First-principles data

Within r²SCAN, AgCu2AsSe4 in I-42m (remark: without LO-TO splitting) is found to have a top zone-centre optical mode of 239 cm^-1.

Within Stillinger-Weber (force field), Cd4ZnSeTe4 in R3m (remark: without LO-TO splitting) is found to have a top zone-centre optical mode of 264 cm^-1.

Within HSE, L12 MnNi₃ (uniaxial strain ε = +2% along [110]) (remark: without LO-TO splitting) is found to have a top zone-centre optical mode of 289 cm^-1.

Within r²SCAN+D3(BJ), RhAsSe in P213 (at 20 GPa) (remark: without LO-TO splitting) is found to have a top zone-centre optical mode of 333 cm^-1.

Ga3AlAs2Sb2 in P3m1 (-1% biaxial strain in the (11-20) plane) was studied in r²SCAN (remark: without LO-TO splitting), where its top zone-centre optical mode equals 361 cm^-1.

Within HSEsol, tetragonal Mg₂YSi₂ in P4/mmm ((001) plane strained biaxially by +1.6%, remaining dimensions unchanged) (remark: without LO-TO splitting) is found to have a top zone-centre optical mode of 485 cm^-1.

Within r²SCAN, orthorhombic KCuSe in Cmcm (remark: without LO-TO splitting) is found to have a top zone-centre optical mode of 314 cm^-1.

tetragonal Co₂ZrGe₂ in I4/mmm (-1.6% biaxial strain parallel to (110)) was studied in HSE (remark: without LO-TO splitting), where its top zone-centre optical mode equals 365 cm^-1.

Within r²SCAN, rhombohedral AISe in R3̄m (+1.5% biaxial strain parallel to (112̄0)) (remark: without LO-TO splitting) is found to have a top zone-centre optical mode of 176 cm^-1. Experimentally, unstrained AgInSe2 (I-42d) has a highest zone-centre phonon of 219 cm⁻¹ (single crystal, polarised far-infrared reflectivity at room temperature).

Within GGA-PBEsol, tetragonal AlB₄N₅ in I4̄m2 (-0.75% biaxial strain parallel to (001)) (remark: without LO-TO splitting) is found to have a top zone-centre optical mode of 1202 cm^-1.

Within HSE, tetragonal RbK₂ReO₄ in I4̄ (+0.8% biaxial strain parallel to (001)) (remark: without LO-TO splitting) is found to have a top zone-centre optical mode of 878 cm^-1.

Within r²SCAN, zinc telluride (uniaxial strain ε = +0.5% along [111]) (remark: without LO-TO splitting) is found to have a top zone-centre optical mode of 176 cm^-1. In experiments on unstrained ZnTe (zinc blende, F-43m), the highest zone-centre phonon is 177 cm⁻¹ (single crystal, 300 K, off-resonance Raman).

cubic La₃CoSb in Pm3̄m was studied in MACE-MPA-0 (machine-learned potential) (remark: without LO-TO splitting), where its top zone-centre optical mode equals 138 cm^-1.

Within GGA-PBEsol, cubic Cs₂YAgBr₆ in Fm3̄m (remark: without LO-TO splitting) is found to have a top zone-centre optical mode of 195 cm^-1.

rhombohedral Na₂CaSnBr₆ in R3 was studied in r²SCAN (remark: without LO-TO splitting), where its top zone-centre optical mode equals 188 cm^-1.

rhombohedral CdGa₄P₄Se in R3m (uniaxial strain ε = -0.5% along [0001]) was studied in GGA-PBEsol (remark: without LO-TO splitting), where its top zone-centre optical mode equals 369 cm^-1.

Zr2Fe2Al in Immm (-1.5% uniaxial strain along [100]) was studied in HSE12 (remark: without LO-TO splitting), where its top zone-centre optical mode equals 337 cm^-1.

orthorhombic Mg₂Cd₃S₅ in Imm2 was studied in GGA-PBEsol (remark: without LO-TO splitting), where its top zone-centre optical mode equals 350 cm^-1.

tetragonal NbV₂Rh₃ in P4/mmm was studied in MACE-MPA-0 (machine-learned potential) (remark: without LO-TO splitting), where its top zone-centre optical mode equals 251 cm^-1.

tetragonal Pd₃PtGeSi₃ in P4mm was studied in PET-MAD-S 1.6 (machine-learned potential) (remark: without LO-TO splitting), where its top zone-centre optical mode equals 312 cm^-1.

tetragonal CaSr₃S₄ in P4/mmm was studied in r²SCAN (remark: without LO-TO splitting), where its top zone-centre optical mode equals 283 cm^-1.

Within SevenNet-0 (machine-learned potential), cubic tetracobalt nitride in Pm3̄m (remark: without LO-TO splitting) is found to have a top zone-centre optical mode of 348 cm^-1.

Within PET-OMAD-S (machine-learned potential), rhombohedral LiAsSe₂ in R3m (remark: without LO-TO splitting) is found to have a top zone-centre optical mode of 278 cm^-1.

tetragonal La₂CdAl₇ in P4mm was studied in HISS (remark: without LO-TO splitting), where its top zone-centre optical mode equals 400 cm^-1.